With r²SCAN, we obtain for HfIn2Mg2Zr3 [Fmmm] a density of states within about 0.4 eV of the Fermi level of 0.771 states/eV per atom and an energy of mixing from MgZr2In and MgHf2In in the P4/mmm structure of -0.498 meV/atom.

Calculations on Co3NiP4 [Pm] with r²SCAN+rVV10 yield a density of states within about 0.4 eV of the Fermi level of 0.506 states/eV per atom.

Calculations on La substituting for Ba (6-fold site) in Ba4RhO6 [I4/mmm] (1 in 12) with r²SCAN yield a lattice constant a of 3.994 Å, a lattice constant c of 24.03 Å and a change in volume per atom of -0.366 %.

Calculations on Ba2PrSbO6 [R-3] with HSE06 yield a largest spin moment on one atom of 1.886 μB.

Calculations on Cu5Mg [C2/m] with SG4 (remark: doubtful: it includes the strain energy of another functional's geometry) yield a formation energy of -0.01 eV per atom.

Calculations on Ti2SiSb3 [P-4m2] with LDA yield a density of states within about 0.4 eV of the Fermi level of 0.408 states/eV per atom.

With PBEsol, we obtain for Zn_Cu in Cu3Ti [P6_3/mmc] (1 in 18) a substitution energy of -0.30 eV.

Calculations on the CaIn2Ni2 (110) surface [C2/m] (11.1 Å film) with r²SCAN yield a density of states within about 0.2 eV of the Fermi level of 0.647 states/eV per atom.

With HSE06, we obtain for Nb substituting for Ag in Ag2CdSiS4 [Pmn21] (1 in 8) a calculated widest gap near the Fermi level of 0.768 eV, a calculated gap between filled and empty levels of 0.213 eV, a net spin moment of the cell of 3.999 μB and a largest spin moment on one atom of 2.180 μB. Measurements on undoped Ag2CdSiS4 (Pmn21) find a band gap of 2.56 eV (powder, diffuse reflectance).

With PBEsol, we obtain for the (110) surface of Ir3Rh5 [P4/mmm] (3.8 Å film) a density of states within about 0.2 eV of the Fermi level of 2.064 states/eV per atom.

With rev-vdW-DF2, we obtain for neutral V_Pt in Pd2PtRu3Si3 [Pm] (36-atom cell, from the pure elements) (remark: doubtful: it includes the strain energy of another functional's geometry) a formation energy of 1.22 eV.

Calculations on the Ag8Cu (0001) surface [R-3] (6.9 Å film) with HISS (remark: doubtful: it includes the strain energy of another functional's geometry) yield a surface energy of 0.81 J/m².

Calculations on the MnTa2W (110) surface [Fm-3m] (4.4 Å film) with HSE06 yield a calculated band gap of 0.00 eV.

With LDA, we obtain for the CuIr2Zn (110) surface [P4mm] (7.7 Å film) a density of states within about 0.2 eV of the Fermi level of 0.728 states/eV per atom.

Calculations on the Au4Pd3Sc2 (100) surface [C2/m] (8.6 Å film) with PBEsol yield a calculated band gap of 0.00 eV.

Calculations on Pb substituting for Al (6-fold site) in MgGaAlO4 [Cm] (1 in 8) with HSE06 yield a lattice constant a of 10.13 Å, a lattice constant b of 5.862 Å, a lattice constant c of 5.848 Å, a mean distance from the doped site to its 6 nearest neighbours of 2.268 Å and a change in volume per atom of 3.068 %.